Relaxed structures from a DFT study of interstitial B in CaF2 (Fm-3m)

They can include metastable forms and reference structures, such as a clean host or a free molecule. Learned potentials proposed many of the starting structures, and made any amorphous part.

A periodic cell (BCa20F40, charge +1), relaxed in r2SCAN with forces of up to 0.27 eV/Å left:
61
Lattice="-2.7192 5.4383 8.1575 8.1575 5.4383 2.7192 -8.1575 5.4383 -2.7192" pbc="T T T"
B -6.432 7.152 -0.449
Ca -2.689 2.578 -0.08
F -5.538 8.098 -0.083
Ca -5.186 5.005 -0.04
Ca -2.796 8.128 -0.035
Ca 0.003 10.833 0.003
F -6.916 6.699 0.83
F 1.161 4.118 1.304
F -1.535 4.198 1.268
F 1.327 6.798 1.32
F -1.353 9.517 1.334
F 1.415 9.494 1.316
F -4.008 3.858 1.398
F -4.213 6.617 1.379
F -1.442 6.837 1.36
F -4.058 9.508 1.364
Ca -0.4 3.004 2.709
Ca 2.664 5.37 2.665
Ca -2.813 5.5 2.742
Ca -0.013 8.135 2.691
Ca -5.418 8.218 2.69
Ca -2.704 10.869 2.687
F 1.346 6.747 4.05
F 4.078 6.699 3.996
F -6.796 9.509 4.05
F -4.053 9.5 4.042
F -1.364 9.517 4.04
F -4.067 12.208 4.04
F 1.163 4.029 4.112
F -1.545 4.203 4.147
F -4.124 6.84 4.078
F -1.371 6.823 4.098
F 6.849 6.833 4.066
F -9.537 9.484 4.069
F 1.394 9.496 4.053
F -1.361 12.309 4.072
Ca -2.722 8.143 5.439
Ca 2.704 8.074 5.428
Ca -5.403 10.824 5.381
Ca -0.066 10.812 5.396
Ca -0.037 5.46 5.478
Ca -2.793 13.591 5.454
F 1.334 12.226 6.543
F -6.697 9.304 6.683
F 1.32 9.504 6.731
F -1.4 12.19 6.745
F -4.062 6.724 6.759
F 1.351 6.79 6.798
F -4.064 9.479 6.769
F -1.365 9.501 6.77
F 4.006 9.497 6.774
F -6.774 12.021 6.765
F -4.132 12.236 6.769
F -1.369 6.789 6.897
Ca -0.014 13.512 8.05
Ca 0.018 8.181 8.109
Ca -2.789 10.912 8.107
Ca 2.699 10.853 8.092
F 1.378 9.507 9.416
F 1.313 12.146 9.411
F 4.05 9.501 9.525
